Simulation summary

Crystal  Space group  Case  Functional  Remark  Result  measured
MoNb2ZrN4  P-3m1  -  PET-OMAD-S (machine-learned potential)  -  Hill shear modulus 164.2 GPa; Young's modulus (Voigt–Reuss–Hill average) 414.9 GPa; elastic stiffness coefficient c11 454.4 GPa; elastic stiffness coefficient c12 177.8 GPa; elastic stiffness coefficient c13 188.6 GPa; elastic stiffness coefficient c33 644.4 GPa  -
ZrS2  P-3m1  at 3 GPa  GFN1-xTB (tight binding)  doubtful: it relaxed to a cell whose proportions differ from the given one's by over 8%  Hill shear modulus 21.74 GPa; Young's modulus (Voigt–Reuss–Hill average) 58.12 GPa; elastic stiffness coefficient c11 108.0 GPa; elastic stiffness coefficient c12 36.68 GPa; elastic stiffness coefficient c13 41.14 GPa  -
SnSi4  C2/m  -  PET-OMat-S (machine-learned potential)  -  Hill shear modulus 44.55 GPa; Young's modulus (Voigt–Reuss–Hill average) 110.9 GPa; ν (Hill average) 0.245; H_V (empirical estimate) 6.726 GPa; aggregate compressional wave velocity V_P 6.287 km/s; speed of sound (shear waves, polycrystal) 3.653 km/s  -
Ta2TiSi6  C222  -  MACE-MPA-0 (machine-learned potential)  -  Hill shear modulus 149.0 GPa; Young's modulus (Voigt–Reuss–Hill average) 365.4 GPa  -
SnGeS4  I-4  -  PET-OMAD-S (machine-learned potential)  -  Hill shear modulus 9.97 GPa; Young's modulus (Voigt–Reuss–Hill average) 24.91 GPa; elastic stiffness coefficient c11 30.67 GPa; elastic stiffness coefficient c12 0.24 GPa; elastic stiffness coefficient c13 18.42 GPa; elastic stiffness coefficient c33 31.46 GPa  -
NiNa2F6  Fm-3m  -  PBEsol  -  Hill shear modulus 17.23 GPa; Young's modulus (Voigt–Reuss–Hill average) 44.42 GPa; elastic stiffness coefficient c11 54.70 GPa; elastic stiffness coefficient c12 25.33 GPa; elastic stiffness coefficient c44 19.16 GPa  -
CdMg3S2Se2  P3m1  at 8 GPa  RPBE  -  Hill shear modulus 10.71 GPa; Young's modulus (Voigt–Reuss–Hill average) 30.69 GPa; elastic stiffness coefficient c11 91.87 GPa; elastic stiffness coefficient c12 72.91 GPa; elastic stiffness coefficient c13 64.92 GPa  -
Sn  Pm-3m  -  PET-OMat-S (machine-learned potential)  -  Hill shear modulus 15.08 GPa; Young's modulus (Voigt–Reuss–Hill average) 40.84 GPa; elastic stiffness coefficient c11 120.2 GPa; elastic stiffness coefficient c12 9.91 GPa; elastic stiffness coefficient c44 3.69 GPa; ν (Hill average) 0.354  Sn (I41/amd): shear modulus 20 GPa, Poisson's ratio 0.33 (293 K, annealed); Sn (β, I41/amd): Young's modulus 54 GPa
tetragonal rutile SnO2  -  -  AM05  -  Hill shear modulus 78.21 GPa; Young's modulus (Voigt–Reuss–Hill average) 204.2 GPa; elastic stiffness coefficient c11 201.8 GPa; elastic stiffness coefficient c12 151.9 GPa; elastic stiffness coefficient c13 132.3 GPa  shear modulus 101.67 GPa (rutile, 298 K, Hill average from single-crystal constants, ultrasonic pulse), Young's modulus 262 GPa (single crystal, Voigt-Reuss-Hill average of ultrasonic elastic constants), C11 261.7 GPa (single crystal), C12 177 GPa (single crystal, ultrasonic pulse superposition), C13 155.5 GPa (single crystal)
Ta3Zr2N5  R-3m  -  MACE-MPA-0 (machine-learned potential)  -  Hill shear modulus 76.50 GPa; Young's modulus (Voigt–Reuss–Hill average) 212.1 GPa; elastic stiffness coefficient c11 418.0 GPa; elastic stiffness coefficient c12 258.9 GPa; elastic stiffness coefficient c13 268.0 GPa; elastic stiffness coefficient c33 372.6 GPa  -
cubic ZrBaO3  -  initial structure: P4mm  MACE-MPA-0 (machine-learned potential)  -  Hill shear modulus 85.48 GPa; Young's modulus (Voigt–Reuss–Hill average) 215.4 GPa; elastic stiffness coefficient c11 285.2 GPa; elastic stiffness coefficient c12 81.89 GPa; elastic stiffness coefficient c44 76.12 GPa; relative energy vs. the Pm-3m polymorph 0.00 meV atom⁻¹  shear modulus 103 GPa (cubic perovskite), Young's modulus 243 GPa
CSiO4  I41md  -  SevenNet-l3i5 (machine-learned potential)  -  Hill shear modulus 73.54 GPa; Young's modulus (Voigt–Reuss–Hill average) 193.1 GPa; elastic stiffness coefficient c11 313.9 GPa; elastic stiffness coefficient c12 74.65 GPa; elastic stiffness coefficient c13 140.7 GPa; elastic stiffness coefficient c33 212.2 GPa  -
PbCdLa2  Amm2  -  PET-OMAD-S (machine-learned potential)  -  Hill shear modulus 18.43 GPa; Young's modulus (Voigt–Reuss–Hill average) 48.69 GPa; ν (Hill average) 0.321; aggregate compressional wave velocity V_P 2.990 km/s; speed of sound (shear waves, polycrystal) 1.535 km/s; Debye temperature (elastic) 161.7 K  -
HfZnMgSiO6  R3  -  MACE-MPA-0 (machine-learned potential)  -  Hill shear modulus 69.59 GPa; Young's modulus (Voigt–Reuss–Hill average) 180.3 GPa; elastic stiffness coefficient c11 310.4 GPa; elastic stiffness coefficient c12 126.0 GPa; elastic stiffness coefficient c13 66.89 GPa; elastic stiffness coefficient c33 218.3 GPa  -
B20 CoSi  P2_13  -  PBE  -  Hill shear modulus 117.0 GPa; Young's modulus (Voigt–Reuss–Hill average) 298.0 GPa; elastic stiffness coefficient c11 368.0 GPa; elastic stiffness coefficient c12 145.5 GPa; elastic stiffness coefficient c44 120.9 GPa  C11 354.3 GPa (single crystal, 6.5 K, sound velocities), C12 131.3 GPa (single crystal, 300 K), C44 115.9 GPa (single crystal, 300 K)
SnNbSr2O6  P4/mmm  -  SevenNet-0 (machine-learned potential)  -  Hill shear modulus 69.86 GPa; Young's modulus (Voigt–Reuss–Hill average) 179.8 GPa; elastic stiffness coefficient c11 275.4 GPa; elastic stiffness coefficient c12 65.05 GPa; elastic stiffness coefficient c13 76.51 GPa; elastic stiffness coefficient c33 276.2 GPa  -